DFT results

* Hf$_{4}$C$_{3}$N, slab model of the (110) surface, ~11 Å thick ({100} of the parent cubic lattice), outermost C replaced by O: PBEsol WF 2.7 eV
* CuSiO3 (space group Pmma): HSE06+D3(BJ) (remark: not the ground state; doubtful) calculated largest spacing between adjacent energy levels near the Fermi level 3.805 eV [experiment: CuSiO3 (dehydrated dioptase, R-3): band gap 3.52 eV (powder, 300 K, UV-VIS reflectance)]
* In$_{4}$AuPd(101) (space group No. 123), film 7.4 angstroms in thickness: r2SCAN average distance from each atom to its closest neighbor 2.779 angstrom, film thickness (nucleus to nucleus) 5.731 angstrom, smallest interatomic separation 2.757 angstrom
* AuPd$_{5}$(100) (space group No. 12), film 4.5 angstroms in thickness: HSE12 calculated electronic band gap 0.0 eV
* AlH$_{3}$ (space group No. 63): WC calculated largest spacing between adjacent energy levels near the Fermi level 2.762 eV, calculated gap between the highest occupied and lowest unoccupied levels 2.762 eV [experiment: AlH3 (R-3c): optical gap 3.72 eV (powder, UV-vis diffuse reflectance absorption edge)]
* Al$_{2}$HfMg (space group No. 123), neutral aluminum vacancy, 32-atom supercell: LDA D(E) averaged from about 0.4 eV below to about 0.4 eV above E$_{F}$ 0.353 states/eV per atom
* TlPdLa (space group No. 157), thallium-site mercury, substituted fraction x = 1/9: optPBE-vdW D(E) averaged from about 0.4 eV below to about 0.4 eV above E$_{F}$ 0.671 states/eV per atom
* SnPdAg$_{2}$(11$\bar{2}$0) (space group No. 187), film 6.0 angstroms in thickness: HSE06 WF 4.4 eV
* Nb$_{3}$Ti$_{3}$Ge$_{4}$ (space group No. 5): N12 D(E) averaged from about 0.4 eV below to about 0.4 eV above E$_{F}$ 0.491 states/eV per atom
* CoCu (space group R-3m), (10-11) surface, 4.3 Å film: HSE06 calculated electronic band gap 0.0 eV
* V$_{2}$Mg$_{3}$O$_{8}$(0001) (space group No. 166), film 9.1 angstroms in thickness: HSEsol calculated electronic band gap 3.0 eV [experiment: bulk V2Mg3O8 (Cmce): optical gap 3.85 eV (fundamental absorption boundary, optical absorption)]
* ZnMgSrBaN (space group No. 47): r2SCAN D(E) averaged from about 0.4 eV below to about 0.4 eV above E$_{F}$ 0.642 states/eV per atom
* LaGaSbBi (space group No. 20): PBEsol B$_{0}$ 61 GPa
* SnHf$_{6}$C(11$\bar{2}$0) (space group No. 148), film 12.7 angstroms in thickness: r2SCAN D(E) averaged from about 0.2 eV below to about 0.2 eV above E$_{F}$ 0.793 states/eV per atom
* IrYO$_{4}$ (space group No. 14), oxygen-site sulfur (site 1 of 4), substituted fraction x = 1/32: PBEsol substitution energy 3.0 eV
* ZrMoWO8 (space group Cc): r2SCAN calculated electronic band gap 3.5 eV